Computed values

formula & space group & system & method & remark & result & lab value \\
\hline
Ba$_2$CaF$_6$ & No. 71 & at the lattice parameters of Ba$_2$PbF$_6$ & r²SCAN & - & lowest optical phonon frequency at Γ (imaginary shown as negative) 16.47 cm⁻¹; mean high-frequency relative permittivity 2.203; polarization-averaged long-wavelength refractive index 1.484 & - \\
Cd$_2$SnSiP$_4$ & No. 82 & +1.2% equibiaxial strain in (110) & GGA-PBEsol & - & lowest optical phonon frequency at Γ (imaginary shown as negative) 60.76 cm⁻¹ & - \\
Ti4Bi2Sb5As & Amm2 & - & r²SCAN & - & volume per atom 21.7 A^3/atom & - \\
Ga$_3$Al$_2$N$_5$ & No. 44 & - & GGA-PBEsol & - & computed energy band gap 2.38 eV & Al0.4Ga0.6N (alloy, wurtzite, P63mc): band gap = 4.22 eV (film, 295 K, optical transmission) \\
Nb$_2$WMo & No. 99 & - & r²SCAN & - & in-plane ρ$_0$ × λ (⊥ c) 6.887 10⁻¹⁶ Ω m²; c-axis resistivity–mean free path product 8.046 10⁻¹⁶ Ω m² & - \\
Ac4SeS3Br4 & I-42m & - & r2SCAN-L & doubtful: it includes the strain energy of another functional's geometry & ΔH$_f$ -2.43 eV/atom & - \\
ScPt$_2$Cu & No. 139 & - & AM05 & - & density of states within about 0.2 eV of the Fermi energy 0.344 states/eV per atom; Fermi-surface average of v$_F$ 6.189 10⁵ m/s & - \\
chalcopyrite-type ZnSnSb$_2$ & - & - & PET-OMAD-S (machine-learned potential) & - & lowest optical phonon frequency at Γ (imaginary shown as negative) 39.77 cm⁻¹ & - \\